Simulation summary

## LiAg2CoF6 (space group Fm-3m), no spin
r²SCAN+U results
atomic volume: 11.2 Å³ per atom

## LiSi2P3 (space group Imm2)
r2SCAN meta-GGA results
atomic volume: 19.0 Å³ per atom

## TiNb10Cu (space group P4mm)
r2SCAN meta-GGA results
atomic volume: 17.4 Å³ per atom

## TlCl3 (space group I4/mmm)
r²SCAN+rVV10 results
atomic volume: 28.7 Å³ per atom

## RbReO2Cl4 (space group P1), no spin
r²SCAN+rVV10 results
atomic volume: 24.4 Å³ per atom

## ScMgP8 (space group P-1)
DFT (PBEsol) results
atomic volume: 19.1 Å³ per atom

## LiGa (space group Pm-3m)
r2SCAN meta-GGA results
atomic volume: 14.9 Å³ per atom
measured: LiGa (Fd-3m): volume 14.67 Å³/atom (diffraction)

## PdPtAgH (space group P3m1)
r²SCAN+rVV10 results
atomic volume: 12.3 Å³ per atom

## CaCr2B6 (space group Immm)
r2SCAN meta-GGA results
atomic volume: 9.3 Å³ per atom

## Ba2MgIn2As4 (space group C222)
HSE06 hybrid DFT results
atomic volume: 28.2 Å³ per atom

## Pt4SiH2 (space group I4/mmm)
r2SCAN meta-GGA results
atomic volume: 12.5 Å³ per atom

## Li2ZnTeS (space group P3m1)
r2SCAN meta-GGA results
atomic volume: 20.3 Å³ per atom

## ilmenite-type ZnTiO3
vdW-DF3-opt2 results
atomic volume: 10.4 Å³ per atom

## LiInPo2 (space group I-42d)
r²SCAN+rVV10 results
atomic volume: 35.5 Å³ per atom

## In4N2S3 (space group C2/m)
r²SCAN+rVV10 results
atomic volume: 19.1 Å³ per atom

## TiPN3 (space group Pmc21)
r2SCAN meta-GGA results
atomic volume: 12.0 Å³ per atom

## LiTaOCl4 (space group C2/m)
r²SCAN+rVV10 results
atomic volume: 20.7 Å³ per atom

## MgRh2Al (space group P4/mmm)
r2SCAN meta-GGA results
atomic volume: 13.9 Å³ per atom

## Y2Ru2Te (space group P63/mmc)
r2SCAN meta-GGA results
atomic volume: 24.5 Å³ per atom

## Ti2ReGe2 (space group P4/mbm)
r2SCAN meta-GGA results
atomic volume: 15.2 Å³ per atom

## KNa3BaP2 (space group R3m)
r²SCAN+rVV10 results
atomic volume: 27.0 Å³ per atom

## LiTiGeBO6 (space group P1)
r2SCAN meta-GGA results
atomic volume: 12.2 Å³ per atom

## AgSb2S3Br (space group P21/m)
r²SCAN+rVV10 results
atomic volume: 24.6 Å³ per atom

## RbCd6 (space group P-31m)
r²SCAN+rVV10 results
atomic volume: 29.6 Å³ per atom

## Cs3Pt2AuGe2 (space group Cmcm)
r²SCAN+rVV10 results
atomic volume: 35.5 Å³ per atom

## TbNi2Pb (space group Fm-3m)
r2SCAN meta-GGA results
atomic volume: 17.4 Å³ per atom

## V2O5 (space group P212121)
r2SCAN meta-GGA results
atomic volume: 13.3 Å³ per atom
measured: V2O5 (Pmmn): volume 12.65 Å³/atom (diffraction)

## CaNb2O6 (space group P-3)
HSE06 hybrid DFT results
atomic volume: 13.3 Å³ per atom
measured: CaNb2O6 (Pbcn): volume 12.41 Å³/atom (diffraction)

## SnSeS (space group P21/m)
r²SCAN+rVV10 results
atomic volume: 24.8 Å³ per atom

## RbTl2F3 (space group P4/mmm)
r2SCAN meta-GGA results
atomic volume: 19.1 Å³ per atom

## LaIrP (space group P213)
DFT (PBEsol) results
atomic volume: 20.4 Å³ per atom

## CaPtGa (space group Pnma)
r2SCAN meta-GGA results
atomic volume: 19.8 Å³ per atom
measured: volume 20.14 Å³/atom (diffraction)